Calculated properties

When TiSi2 (Fddd) is measured, the band gap is 0 eV (a metal, no gap). C54 TiSi$_{2}$ in Fddd, No. 70 was studied in HSE06, where its calculated band gap equals 0.00 eV.
A neutral O vacancy (site 2 of 4) in W2TiVO8 in Imm2 (36-atom cell, from the pure elements) was studied in r2SCAN+D3(BJ) (remark: doubtful: it includes the strain energy of another functional's geometry), where its ΔE$_{f}$ equals 4.42 eV.
Within PET-OMat-S (machine-learned potential), NbCo$_{2}$Cu in Fm$\bar{3}$m, No. 225 is found to have a bulk modulus K of 200 GPa.
V$_{\mathrm{Lu}}^{0}$ in LuAg$_{4}$ in C2/m, No. 12 (30-atom cell, Ag-rich) was studied in HSE06 (remark: doubtful: it includes the strain energy of another functional's geometry), where its ΔE$_{f}$ equals 1.18 eV.
CoNi$_{5}$Ga$_{2}$ in I4/mmm, No. 139 was studied in SevenNet-l3i5 (machine-learned potential), where its volume equals 11.5 Å³ per atom.
The (110) surface of Cs2RbGaF6 in Fm-3m (9.7 Å film) was studied in HISS, where its electron affinity χ equals 1.49 eV.
A (0001)-oriented surface of Cu$_{3}$In$_{2}$ in P$\bar{3}$m1, No. 164 (21.5 Å film) was studied in r2SCAN+rVV10, where its workfunction equals 4.11 eV.
Within r2SCAN, BaAu2SnS4 in I222 is found to have a directional harmonic mean hole mass ⟨1/m$_{h}$*⟩⁻¹ of 0.604 m_e.
RbLiBr$_{2}$ in P4/nmm, No. 129 was studied in HSE06, where its formation energy from the elements equals -1.82 eV per atom.
Within SCAN, Cu$_{\mathrm{Rh}}$ (next to 1 P) in Rh$_{2}$Ni$_{2}$AsP in P4mm, No. 99 (1 in 8) is found to have a density of states within about 0.4 eV of the Fermi energy of 0.367 states/eV per atom.
Within PBEsol, AlInN2 in P3m1 is found to have a unit-cell edge length a of 3.307 Å, a unit-cell edge length c of 5.449 Å, a mass density of 5.464 g cm⁻³, a mean nearest-neighbour distance of 1.953 Å and an average distance between Al and its 4 nearest neighbours of 1.955 Å.
Within r2SCAN, a (100)-oriented surface of Co$_{3}$Pt$_{4}$Ni$_{2}$ in C2/m, No. 12 (7.8 Å film) is found to have a workfunction of 4.51 eV.
A (110)-oriented surface of Sn$_{2}$Zr$_{3}$Se$_{8}$ in C2/m, No. 12 (6.7 Å film) was studied in HSE06, where its electron affinity χ equals 4.18 eV.
TiNb2CN2 in I4/mmm was studied in EV93, where its density of states within about 0.2 eV of the Fermi energy equals 0.354 states/eV per atom.
Within PBEsol, SrMg$_{3}$C$_{8}$ in Cm, No. 8 is found to have a calculated band gap of 2.08 eV.
Within HSE06+D3, a sheet of Na$_{2}$HfI$_{6}$ in R$\bar{3}$, No. 148 (1 layer) is found to have an ionization potential of 7.19 eV.
Within PBEsol, V$_{5}$Co in Cmmm, No. 65 is found to have a formation energy from the elements of -0.11 eV per atom.
Within WC, triclinic Cd5SSeTe3 in No. 1 is found to have a calculated largest energy gap near the Fermi level of 0.310 eV and a calculated energy separation between the highest filled and lowest empty states of 0.310 eV.
Na$_{\mathrm{As}}$ in Ag$_{3}$AsO$_{4}$ in P$\bar{4}$3n, No. 218 (1 in 4) was studied in r2SCAN+SOC, where its density of states within about 0.4 eV of the Fermi energy equals 0.417 states/eV per atom.
Sr$_{\mathrm{i}}^{0}$ in SrCa$_{2}$YSe$_{4}$ in P2/m, No. 10 (32-atom cell) was studied in HSE06, where its density of states within about 0.4 eV of the Fermi energy equals 0.280 states/eV per atom.
A (100)-oriented surface of BaSrPtO$_{3}$ in C2/m, No. 12 (6.5 Å film) was studied in MACE-MPA-0 (machine-learned potential), where its specific surface energy equals 0.53 J m⁻².
ScAu4 in I4/m was studied in r2SCAN+SOC, where its density of states within about 0.2 eV of the Fermi energy equals 0.270 states/eV per atom.
Within PBEsol, the (10-11) surface of YLuO3 in R-3 (9.3 Å film) is found to have an ionization potential of 4.74 eV.
N substituting for P (site 2 of 2) in Hg2Ge2P3As in C2 (1 in 12) was studied in LDA (remark: doubtful: it includes the strain energy of another functional's geometry), where its ΔE$_{sub}$ equals 0.83 eV.